Calculated properties

Crystal, Space group, lab value, Theory, Volume [Å³ per atom]
FeSb2F8, "C2/m, monoclinic", -, HSE06, 15.8
orthorhombic Cu2ZnSiS4, -, "volume = 18.26 Å³/atom (296 K, diffraction)", PET-OMat-S+D3(BJ) (machine-learned potential), 17.6
Rb3Na2AuSb2, R-3m, -, PET-MAD-S 1.6 (machine-learned potential), 34.0
Au3Ag2In2, "P-1, triclinic", -, PET-MAD-S 1.6 (machine-learned potential), 18.8
RbAgI2, "I-4m2, tetragonal", -, PBEsol, 37.3
Sr3Zn3Cd2InGa6, C2, -, PET-MAD-S 1.6 (machine-learned potential), 21.8
Sr5AgZn4, "P4/mmm, tetragonal", -, PET-OMAD-S (machine-learned potential), 28.0
Mn5B2Ga, "I4/mcm, tetragonal", -, PBEsol, 9.9
ReB2-type RuB2, "P63/mmc, hexagonal", RuB2 (Pmmn): volume = 8.97 Å³/atom (diffraction), r²SCAN, 8.9
ScAgSe2, "P-421m, tetragonal", -, HSE06, 22.0
K2ScInO4, "P2/m, monoclinic", -, HSE06, 14.2
Rb3K3Cd6As4P2, "C2/m, monoclinic", -, PBEsol, 29.6
Sc2Te3, "R-3c, rhombohedral", "Sc2Te3 (Fddd): volume = 29.41 Å³/atom (298 K, diffraction)", r²SCAN, 30.5
Ca4Au3Bi, "R-3m, rhombohedral", -, SOGGA, 24.3
Hf5TiN5, "C2/m, monoclinic", -, PET-OMAD-S (machine-learned potential), 12.0
KGaS2, "Pna21, orthorhombic", -, r²SCAN, 25.5
spinel NiRh2S4, -, -, MACE-MPA-0 (machine-learned potential), 16.4
Nb2NiPt, C2/m, -, PBEsol, 14.9
MoTa2AlC3, "Cm, monoclinic", -, PET-MAD-S 1.6 (machine-learned potential), 11.5
ScAuAg, "I4mm, tetragonal", -, PET-OMat-S (machine-learned potential), 18.8
La3Y5O12, "Pm, monoclinic", -, PBEsol, 13.6
ordered Sr0.5Ca0.5TiF6, "R-3m, rhombohedral", -, PBEsol, 12.4
V5CuSi2, "P-4m2, tetragonal", -, r²SCAN, 12.7
LiBeSb, "P4/nmm, tetragonal", LiBeSb (P63mc): volume = 16.78 Å³/atom (diffraction), HSE06, 17.8